Q: What does r2SCAN-L give for tetragonal MgZn2O3 (I4/mmm) (biaxially strained by +2.25% in the (001) plane)?
A: The volume is 9.9 Å³ per atom.

Task: estimate the HSE06 hybrid DFT result for cubic ordered MgZn0.25Cd0.75In (P-43m).
Answer: volume 24.6 Å³ per atom

Task: estimate the DFT (PBEsol) result for orthorhombic SrMgLa2 (Pmm2).
Answer: volume 34.7 Å³ per atom

Q: What does r2SCAN meta-GGA give for hexagonal ZrAu3 (P6_3/mmc)?
A: The volume is 18.5 Å³ per atom.

Q: What does optB88-vdW give for cubic PdAl2 (Fm-3m) (biaxially strained by +3.6% in the (001) plane)?
A: The volume is 18.6 Å³ per atom.

Task: estimate the DFT (PBEsol) result for Ta5V3W2Ru2 (I4mm).
Answer: volume 15.4 Å³ per atom

Task: estimate the HSE06 hybrid DFT result for V2CSb (P63/mmc).
Answer: volume 13.3 Å³ per atom

Q: What does SevenNet-0 (machine-learned potential) give for orthorhombic TiTaW6 (Amm2)?
A: The volume is 16.4 Å³ per atom.

Q: What does r2SCAN+D3(BJ) give for tetragonal CaGa2SiN4 (I-42m) (at 12 GPa)?
A: The volume is 10.7 Å³ per atom.

Task: estimate the HSE06 hybrid DFT result for tetragonal AgFeSb (P4/nmm).
Answer: volume 19.2 Å³ per atom

Q: What does DFT-LDA give for cubic AuCuZnAl (F-43m)?
A: The volume is 13.8 Å³ per atom.

Q: What does TPSS give for Pd2InAl (Fm-3m)?
A: The volume is 16.0 Å³ per atom.

Task: estimate the DFT-LDA result for orthorhombic AgGaSTe (I2_12_12_1).
Answer: volume 24.2 Å³ per atom

Q: What does DFT (PBEsol) give for tetragonal Ag4OSe (P4mm)?
A: The volume is 20.2 Å³ per atom.

Q: What does r2SCAN meta-GGA give for orthorhombic MgMnPt2 (Pmmm) (+0.75% [110] uniaxial strain)?
A: The volume is 15.2 Å³ per atom.

Task: estimate the MACE-MPA-0 (machine-learned potential) result for hexagonal TiAg2 (P6/mmm).
Answer: volume 17.5 Å³ per atom

Task: estimate the DFT-LDA result for tetragonal ScCoAl2 (P4/mmm).
Answer: volume 14.5 Å³ per atom

Task: estimate the MS2 result for cubic Y2RhPd (Fm-3m).
Answer: volume 20.5 Å³ per atom

Task: estimate the SevenNet-l3i5 (machine-learned potential) result for tetragonal Cs2TaOCl5 (I4mm).
Answer: volume 32.4 Å³ per atom

Task: estimate the DFT (PBEsol) result for MgCdSi2Sb4 (I-4).
Answer: volume 29.8 Å³ per atom

Q: What does r2SCAN meta-GGA give for orthorhombic Zr2VAlN2 (Imm2)?
A: The volume is 13.9 Å³ per atom.

Q: What does PET-MAD-S 1.6 (machine-learned potential) give for rhombohedral Ca2RhZn3 (R-3m)?
A: The volume is 18.5 Å³ per atom.

As measured, Ag2GeS3 (Cmc21) has a volume of 22.06 Å³/atom (diffraction).
Task: estimate the r2SCAN+SOC result for orthorhombic Ag2GeS3 (Cmc2_1).
Answer: volume 22.3 Å³ per atom

Q: What does PET-OMat-S (machine-learned potential) give for monoclinic Ca3Cd6BiSb2 (C2/m)?
A: The volume is 26.2 Å³ per atom.

Q: What does r2SCAN meta-GGA give for orthorhombic Nb3Ru6MnFe2 (Immm)?
A: The volume is 14.6 Å³ per atom.

Task: estimate the DFT-LDA result for orthorhombic CsMg3ZnPAs2 (Pmm2).
Answer: volume 23.7 Å³ per atom

Q: What does r2SCAN meta-GGA give for tetragonal ordered Ba3In0.5Ga0.5O5 (I-42m) (biaxially strained by -1.5% in the (001) plane)?
A: The volume is 17.4 Å³ per atom.

Q: What does vdW-DF-cx give for cubic K2YO6I (Fm-3m)?
A: The volume is 14.3 Å³ per atom.

Q: What does SevenNet-l3i5 (machine-learned potential) give for trigonal Ba3Au2Zn2As4 (P-3m1)?
A: The volume is 27.0 Å³ per atom.

Task: estimate the TM result for rhombohedral BaWF6 (R-3m) (remark: doubtful: a missing or small moment may come from starting with too little spin, or none).
Answer: volume 14.6 Å³ per atom

Q: What does MACE-MPA-0 (machine-learned potential) give for monoclinic TaPt5 (C2/m) (biaxially strained by -1.5% in the (001) plane)?
A: The volume is 15.6 Å³ per atom.

Task: estimate the DFT (PBEsol) result for rhombohedral Bi2Sn3Sb6 (R3m).
Answer: volume 29.8 Å³ per atom